DFT results

cubic gold (Im-3m) by DFT-LDA → volume 16.6 Å³/atom [expt.: Au (Fm-3m): volume 16.88 Å³/atom (293 K, diffraction)]
hexagonal SbSe (P6_3/mmc) by PET-OMat-S (machine-learned potential) → volume 25.9 Å³/atom
orthorhombic AlB2N3 (Cmc2_1) by SevenNet-l3i5 (machine-learned potential) → volume 7.3 Å³/atom
rhombohedral Co9MoTa2 (R3m), -0.8% equibiaxial strain in (0001) by MACE-MPA-0 (machine-learned potential) → volume 11.8 Å³/atom
cubic ordered Mo3Al0.5Ga0.5 (Pm-3) by PET-MAD-S 1.6 (machine-learned potential) → volume 15.2 Å³/atom
hexagonal Ac3Ge (P6_3/mmc) by r2SCAN meta-GGA → volume 35.1 Å³/atom
tetragonal Bi8Cu2NiLa4 (I-42m) by GGA-PBE → volume 28.4 Å³/atom
orthorhombic NiCoMn2P2 (Pmn2_1), +4.5% equibiaxial strain in (001) by DFT-LDA → volume 11.2 Å³/atom
rhombohedral Al2NP (R3m), ε_[1-100] = -3%, uniaxial by PBE+D3 → volume 15.0 Å³/atom
rhombohedral FeNi3 (R-3m), under 12 GPa by EAM (force field) → volume 10.2 Å³/atom [expt.: FeNi3 (Pm-3m) at ambient pressure: volume 11.14 Å³/atom (diffraction)]
tetragonal ordered W0.2Mo0.8 (I4/m), +1% equibiaxial strain in (100) by PET-OMat-S (machine-learned potential) → volume 16.1 Å³/atom
Dy2MnIr5B2 (P4/mbm) by GGA-PBE → volume 14.6 Å³/atom
cubic disilver oxide (Pn-3m), -0.8% equibiaxial strain in (001) by DFT-LDA → volume 17.0 Å³/atom [expt.: unstrained Ag2O (Pn-3m): volume 17.98 Å³/atom (diffraction)]
tetragonal BAlP2 (P-4m2) by GGA-PBEsol → volume 15.7 Å³/atom
TaSi2C3 (P3m1) by GGA-PBE → volume 11.8 Å³/atom
trigonal NiAs2O6 (P-31m) by GGA-PBE → volume 10.1 Å³/atom
Mn2HgSeTe2 (P3m1) by GGA-PBEsol (remark: not the ground state) → volume 29.6 Å³/atom
trigonal MoTiCN (P3m1) by SevenNet-l3i5 (machine-learned potential) → volume 10.4 Å³/atom
diamond cubic elemental tin, -0.75% equibiaxial strain in (001) by GFN1-xTB (tight binding) → volume 34.3 Å³/atom [expt.: unstrained Sn (Fd-3m): volume 34.19 Å³/atom (diffraction)]
orthorhombic ReMo3S8 (Pmm2) by GFN1-xTB (tight binding) (remark: doubtful: it relaxed to a cell whose proportions differ from the given one's by over 8%) → volume 17.7 Å³/atom
TaNbN2 (P4/mmm) by GGA-PBEsol → volume 10.5 Å³/atom
orthorhombic In2Cu3Ag3 (Pmm2), ε_[100] = +2%, uniaxial by GGA-PBEsol → volume 16.5 Å³/atom
Ni (I4/mmm), at 2 GPa by DFT-LDA → volume 10.1 Å³/atom [expt.: Ni (Fm-3m) at ambient pressure: volume 10.94 Å³/atom (diffraction)]
tetragonal dimolybdenum nitride, +2.4% equibiaxial strain in (001) by PET-OMAD-S (machine-learned potential) → volume 12.1 Å³/atom [expt.: unstrained Mo2N (I41/amd): volume 11.76 Å³/atom (diffraction)]